First-principles data

Q: What does r2SCAN+rVV10 give for KLiSbBr6 in P312, no. 149?
A: The energy above the hull (EAH) is 48 meV/atom, the cohesive energy is 2.68 eV/atom, the calculated density is 3.66 g/cc and the spin-orbit-corrected formation energy per atom is -1.099 eV/atom.

Q: What does DFT (r2SCAN) give for indium phosphate in Pnma, no. 62?
A: The B/G ratio is 1.88, the P-wave velocity VP is 6.17 km/s, the transverse acoustic velocity is 3.44 km/s, the Debye-averaged speed of sound is 3.84 km/s, the T_Debye is 493 K and the κL,min is 1.4 W/(m·K).

Task: estimate the r2SCAN+rVV10 result for Sr12As5N2 in C2/m, no. 12.
Answer: calculated band-gap energy 0.00 eV

Q: What does DFT (r2SCAN) give for NiGaS2 in R3m, no. 160?
A: The spectral extent of optical hyperbolicity is 0.38 eV and the interband ε2 averaged over 800–2500 nm is 11.

Task: estimate the DFT (r2SCAN) result for MgPt6In in P4/mmm.
Answer: electronic density of states N(EF) with SO coupling 0.78 per eV per atom

Task: estimate the DFT (r2SCAN) result for Pd3In in Pm-3m, no. 221.
Answer: heat of formation -0.47 eV/atom
Experiment gives Pd3In (I4/mmm) a formation enthalpy of -212.6 kJ/mol (powder, 320 K, liquid-tin solution calorimetry).

Task: estimate the DFT (r2SCAN) result for La2Rh4Bi3Sb in P-4m2, no. 115.
Answer: n(La 5d) per atom summed over filled states 2.1, occupied La 5d band centre relative to EF -2.28 eV, n(La 4f) per atom summed over filled states 0.2, occupied La 4f band centre relative to EF -1.61 eV, n(Rh 4d) per atom summed over filled states 8.5 and occupied Rh 4d band centre relative to EF -2.46 eV

Q: What does r2SCAN+U give for MnInF5 in Immm, no. 71?
A: The heat of formation is -2.79 eV/atom.

Q: What does hybrid DFT (HSE06) give for Ba2Cu2PaSe5 in C2/m?
A: The calculated smallest valence-to-conduction band separation at the same k-point is 1.40 eV.

Task: estimate the DFT (r2SCAN) result for IrCu4Zn in Cmmm, no. 65.
Answer: ε2^inter(3 eV) 12 and ε2^inter(5 eV) 6.3

Q: What does DFT (r2SCAN) give for FeNi4Cu3 in I4/mmm, no. 139?
A: The Drude plasma energy ħΩ_p is 5.51 eV, the vF,rms is 4.78 ×10⁵ m/s, the ρ0λ product is 9.72 ×10⁻¹⁶ Ω m², the lowest Drude plasma frequency is 5.44 eV, the maximum plasma frequency is 5.67 eV and the figure of merit ρλ along the optimal transport axis is 9.63 ×10⁻¹⁶ Ω m².

Q: What does r2SCAN+U give for Mn3OF5 in Cmmm, no. 65?
A: The n(Mn 3d) per atom summed over filled states is 5.0, the occupied Mn 3d band centre relative to EF is -3.13 eV, the n(O 2p) per atom summed over filled states is 5.1, the occupied O 2p band centre relative to EF is -3.69 eV, the n(F 2p) per atom summed over filled states is 5.7 and the occupied F 2p band centre relative to EF is -5.44 eV.

Task: estimate the DFT (r2SCAN) result for Ti4ZnC3 in P63/mmc.
Answer: volume per atom 12.0 Å³ per atom

Q: What does DFT (r2SCAN) give for TiAu4Al in C2/m?
A: The σ_abs/V for a small spherical nanoparticle in water at λ = 400–700 nm is 10 μm²/μm³ and the σ_abs/V for a small spherical nanoparticle in water at λ = 700–1350 nm is 3.4 μm²/μm³.

Task: estimate the r2SCAN shifted to the HSE06 gap result for NaLa(SeO3)2 in P21/c.
Answer: optical absorption edge at 1 μm⁻¹ (direct transitions only) 5.34 eV, calculated blueshift of the absorption onset from the bandgap 0.29 eV, optical absorption edge at 10 μm⁻¹ (direct transitions only) 5.80 eV, α at 589 nm (direct transitions only) 0.00 per μm and ideal solar conversion efficiency of a 0.5 micron thick PV cell without phonon-assisted absorption 0.0 %

Task: estimate the DFT (r2SCAN) result for Y2In2Al in P4/mbm, no. 127.
Answer: average Bader volume per Y atom 18.4 Å^3, average Bader volume per In atom 32.5 Å^3 and average Bader volume per Al atom 24.9 Å^3